Simulation summary

SevenNet-0 (machine-learned potential) predicts that Hf$_2$ZrSnO$_8$ (Amm2) (remark: without LO-TO splitting) has a top zone-centre optical mode of 678 cm-1.
GGA-PBEsol predicts that Al$_4$N$_3$P (P3m1) (remark: without LO-TO splitting) has a top zone-centre optical mode of 746 cm-1.
PET-OMat-S (machine-learned potential) gives HfNbNi$_2$ (P4/mmm) (remark: without LO-TO splitting) a top zone-centre optical mode of 197 cm-1.
GGA-PBEsol predicts that wurtzite MgTe (relaxed from Cmc2_1) (remark: without LO-TO splitting) has a top zone-centre optical mode of 261 cm-1.
GGA-PBEsol gives WC-type MoP (at a pressure of 2.5 GPa) (remark: without LO-TO splitting) a top zone-centre optical mode of 419 cm-1. As measured, MoP (P-6m2) at ambient pressure has a highest zone-centre phonon of 409 cm⁻¹ (single crystal, Raman at room temperature).
GGA-PBEsol gives InAl$_2$BP$_4$ (P3m1) (under uniaxial strain of +1.5% in the [0001] direction, other dimensions fixed) (remark: without LO-TO splitting) a top zone-centre optical mode of 660 cm-1.
MACE-MPA-0 (machine-learned potential) predicts that CrSiO4 (Cmmm) (remark: without LO-TO splitting) has a top zone-centre optical mode of 771 cm-1.
PET-OMAD-S (machine-learned potential) predicts that Ta$_2$NbVSi$_4$ (Pmmm) (remark: without LO-TO splitting) has a top zone-centre optical mode of 400 cm-1.
GGA-PBE predicts that PtNiCu2 (C2/m) (remark: without LO-TO splitting) has a top zone-centre optical mode of 245 cm-1.
PET-OMAD-S (machine-learned potential) predicts that SnSi$_5$ (P3m1) ((0001) biaxial strain, ε = -2.4%) (remark: without LO-TO splitting) has a top zone-centre optical mode of 490 cm-1.
MACE-MPA-0 (machine-learned potential) gives ordered MgGa$_{0.5}$Al$_{1.5}$O$_4$ (C2/m) (remark: without LO-TO splitting) a top zone-centre optical mode of 721 cm-1.
PET-OMat-S (machine-learned potential) gives ScAlSb$_2$ (P3m1) (remark: without LO-TO splitting) a top zone-centre optical mode of 287 cm-1.
r2SCAN meta-GGA predicts that YPtBi (F-43m) (remark: without LO-TO splitting) has a top zone-centre optical mode of 162 cm-1.
GFN1-xTB (tight binding) predicts that GaAl$_5$P$_5$Sb (Cm) (remark: without LO-TO splitting) has a top zone-centre optical mode of 419 cm-1.
PET-OMAD-S (machine-learned potential) gives Zr2MoNb2N5 (R3m) (remark: without LO-TO splitting) a top zone-centre optical mode of 572 cm-1.
GGA-PBEsol gives CoNi$_4$Si$_{10}$ (Immm) (remark: without LO-TO splitting) a top zone-centre optical mode of 418 cm-1.
PET-MAD-S 1.6 (machine-learned potential) predicts that CoAgZn$_2$ (P4/mmm) (+1% biaxial strain in (001), no Poisson relaxation) (remark: without LO-TO splitting) has a top zone-centre optical mode of 231 cm-1.
RPBE gives ordered Mg$_{0.5}$Cd$_{0.5}$S (R3m) ((0001) biaxial strain, ε = -2%) (remark: without LO-TO splitting) a top zone-centre optical mode of 327 cm-1.
PET-MAD-S 1.6 (machine-learned potential) gives a nanosheet of SnBiSbS$_4$ (remark: without LO-TO splitting) a top zone-centre optical mode of 257 cm-1.
rVV10 gives ordered CdS$_{0.25}$Se$_{0.25}$Te$_{0.5}$ (Pmm2) (remark: without LO-TO splitting) a top zone-centre optical mode of 216 cm-1.
SevenNet-l3i5 (machine-learned potential) predicts that Ba$_2$RuPbO$_6$ (P4/mmm) (remark: without LO-TO splitting) has a top zone-centre optical mode of 607 cm-1.
RPBE predicts that IrAl2 (P4/mmm) (+1.5% uniaxial strain along [110], other dimensions held) (remark: without LO-TO splitting) has a top zone-centre optical mode of 354 cm-1.
GGA-PBE gives MnP-type NiSi (Pnma) (uniaxial strain ε = -1.2% along [001]) (remark: without LO-TO splitting) a top zone-centre optical mode of 396 cm-1. When NiSi (Pnma) is measured, the highest zone-centre phonon is 398 cm⁻¹ (film, Raman scattering at room temperature).
GGA-PBE predicts that CoAl$_3$ (Pm$\bar{3}$m) (remark: without LO-TO splitting) has a top zone-centre optical mode of 406 cm-1.